Simulation summary

PBEsol+DMFT run on tetragonal As2 Ni2 Sr1 [I4/mmm, #139], +3% equibiaxial strain in (100), other strain components zero finished: calculated band gap = 0.00 eV; vs experiment: unstrained As2 Ni2 Sr1 (I4/mmm): band gap 0 eV (a metal, no gap)
DFT (PBEsol) run on tetragonal Ni2 Pd1 Zn1 [P4/mmm, #123] (remark: doubtful) finished: mean Fermi speed = 2.813 10⁵ m/s
DFT (PBEsol) run on tetragonal Ag1 Al1 Mg2 Te4 [I-42m, #121] finished: ΔEf = -0.55 eV per atom
DFT (r2SCAN) run on MgZnSe2 [R3m] finished: mean atomic volume = 24.5 A^3/atom
HSEsol+SOC run on monoclinic Al1 As3 Ga2 In1 Sb1 [Cm, #8], (100) biaxial strain, ε = +1% finished: calculated direct gap Eg,dir = 0.780 eV, energy relative to the unstrained structure = 2.370 meV/atom, half-trace of the in-plane stress tensor (compression negative) = 1.486 GPa
hybrid DFT (HSE06) run on orthorhombic Y1 Zn2 Zr1 [Amm2, #38] finished: DOS within ~0.2 eV of EF = 0.856 states/eV per atom, mean Fermi speed = 2.668 10⁵ m/s
PET-OMat-S (machine-learned potential) run on rhombohedral As1 B7 N6 [R3m, #160] finished: ΔEf = -0.82 eV per atom
hybrid DFT (HSE06) run on orthorhombic Hf2 N3 Ru1 [Immm, #71] finished: ΔEf = -1.13 eV per atom
DFT (r2SCAN) run on half-Heusler sodium zinc antimonide [F-43m, #216] finished: cell parameter a = 6.515 angstrom, mass density = 5.048 g/cm³, mean nearest-neighbour (NN) spacing = 2.821 angstrom
DFT (r2SCAN) run on monoclinic Nb1 S4 Y1 [C2/c, #15] finished: mean atomic volume = 21.7 A^3/atom
DFT (r2SCAN) run on NbWSbP [Imm2] finished: λe-ph = 0.362, mean free path of electrons at room temperature = 7.008 nm
DFT (PBEsol) run on hexagonal Ag1 Al1 Zr1 [P-6m2, #187] finished: DOS within ~0.2 eV of EF = 0.708 states/eV per atom, mean Fermi speed = 3.544 10⁵ m/s, arithmetic mean of the Voigt and Reuss shear moduli = 61.03 GPa, VRH-averaged elastic modulus E = 156.2 GPa, elastic stiffness coefficient c11 = 218.9 GPa, elastic stiffness coefficient c12 = 79.41 GPa
DFT (PBEsol) run on orthorhombic Lu1 Mo1 N3 [Ama2, #40] finished: hole eff. mass (directional harmonic avg.) = 0.776 m_0, arithmetic mean of the Voigt and Reuss shear moduli = 65.22 GPa, VRH-averaged elastic modulus E = 169.3 GPa, Poisson's ratio (Hill) = 0.298, longitudinal sound velocity vl (polycrystalline) = 5.481 km/s
PET-OMat-S (machine-learned potential) run on rhombohedral C2 Ge1 Si1 [R3m, #160], under 15 GPa finished: mean atomic volume = 10.9 A^3/atom
r2SCAN+SOC run on Mg3RhCu2 [P4/mmm] finished: mean atomic volume = 15.1 A^3/atom
r2SCAN+D3(BJ) run on rhombohedral As2 S6 Ti1 [R3, #146], (0001) biaxial strain, ε = +1.5% finished: mean atomic volume = 24.2 A^3/atom
PET-OMat-S (machine-learned potential) run on trigonal C6 Hf1 Ti5 [P-3m1, #164] finished: wavenumber of the lowest-lying optical phonon at the Brillouin zone centre (negative if imaginary) = 95.29 1/cm
DFT (PBEsol) run on cubic Ge1 Mg4 O8 Si1 [F-43m, #216] finished: bulk modulus B0 = 174 GPa
PET-OMat-S (machine-learned potential) run on monoclinic Cd1 Hg2 S3 [Cc, #9] finished: mean atomic volume = 26.7 A^3/atom
rVV10 run on rhombohedral Ca1 Cl1 Mg1 Sb1 [R-3m, #166] finished: electron effective mass m* = 0.35 m_0
hybrid DFT (HSE06) run on rhombohedral Bi1 Mg1 Na1 [R-3m, #166] finished: calculated band gap = 0.74 eV
hybrid DFT (HSE06) run on tetragonal Cu1 Hf1 Si2 [P4/nmm, #129], (001) biaxial strain, ε = -2.4% finished: mean atomic volume = 14.8 A^3/atom
PBE0 run on RbVCl3 [P63/mmc] (remark: not the ground state; without LO-TO splitting) finished: highest optical phonon frequency at Γ = 328 1/cm
DFT (r2SCAN) run on SrCa5O6 [C2/m], -1% biaxial strain in the (001) plane finished: total (electronic + ionic) dielectric constant = 14.8
DFT (PBEsol) run on triclinic Bi2 O8 Sb4 Se1 [P-1, #2] finished: ΔEf = -1.16 eV per atom
hybrid DFT (HSE06) run on rhombohedral F6 Li8 S1 [R-3, #148] finished: calculated band gap = 6.25 eV
DFT (r2SCAN) run on CsIrSe2 [P63/mmc], on the lattice of CsIrS2 finished: calculated direct gap Eg,dir = 1.423 eV
MACE-MPA-0 (machine-learned potential) run on monoclinic tin sesquioxide [P21/c, #14] finished: mean atomic volume = 14.6 A^3/atom
rev-vdW-DF2 run on Ba4Si2Se7S [Pm] (remark: doubtful: it includes the strain energy of another functional's geometry) finished: ΔH_mix relative to Ba2SiSe4 (P21/m) and Ba2SiS4 (P21/m) = 4.211 meV/atom
DFT (PBEsol) run on rhombohedral scandium fluoride [R-3c, #167] finished: mean atomic volume = 16.2 A^3/atom; vs experiment: ScF3 (Pm-3m): volume 16.15 Å³/atom (300 K, diffraction)
DFT (r2SCAN) run on tetragonal Cu1 Ir2 W1 [I4/mmm, #139] finished: DOS within ~0.2 eV of EF = 0.400 states/eV per atom, mean Fermi speed = 6.300 10⁵ m/s
rVV10 run on In2S2BrI [Pmm2] finished: arithmetic mean of the Voigt and Reuss shear moduli = 15.71 GPa, VRH-averaged elastic modulus E = 39.03 GPa, Poisson's ratio (Hill) = 0.242